First-principles data

[PBEsol] Hf₃NbTi₂N₆ (space group No. 12): volume = 10.6 Å3/atom
[CHGNet 0.3.0 (machine-learned potential)] γ-Ca2SiO4 (space group Pnma), -4.5% biaxial strain in the (001) plane: volume = 13.4 Å3/atom [experimental value: unstrained Ca2SiO4 (Pnma): volume 13.72 Å³/atom (diffraction)]
[LDA] CaZn₃O₄ (space group No. 121), uniaxially strained by +0.5% along [100]: volume = 12.5 Å3/atom
[PBEsol] lanthanum niobate (LaNbO₄) (space group No. 88), +1.5% equibiaxial strain in (001): volume = 14.1 Å3/atom [experimental value: unstrained LaNbO4 (C2/c): volume 13.85 Å³/atom (diffraction)]
[PBEsol+D3(BJ)] cubic cesium tin iodide (space group No. 221): volume = 43.6 Å3/atom [experimental value: CsSnI3 (Pnma): volume 43.59 Å³/atom (300 K, diffraction)]
[r2SCAN+rVV10] Sn₄SSeTe₂ (space group No. 6): volume = 29.4 Å3/atom
[r²SCAN] HfTaTi2O8 (space group Pmmm), -1% biaxial strain in the (001) plane: volume = 11.2 Å3/atom
[rev-vdW-DF2] SnGe₃SSe₃ (space group No. 6), uniaxially strained by +3% along [001]: volume = 24.3 Å3/atom
[PET-OMAD-S (machine-learned potential)] Pb₅S₃Se₂ (space group No. 166), +1.5% equibiaxial strain in (0001): volume = 27.1 Å3/atom
[PBEsol] TiNb5N6 (space group P-6m2): volume = 10.2 Å3/atom
[LDA] Sn₂GeSiO₈ (space group No. 82): volume = 9.8 Å3/atom
[PBEsol] hcp cadmium (space group No. 194), -1.5% equibiaxial strain in (0001) (remark: doubtful: the k-mesh, or the interpolation on it, may be too coarse): volume = 20.4 Å3/atom [experimental value: unstrained Cd (P63/mmc): volume 21.59 Å³/atom (diffraction)]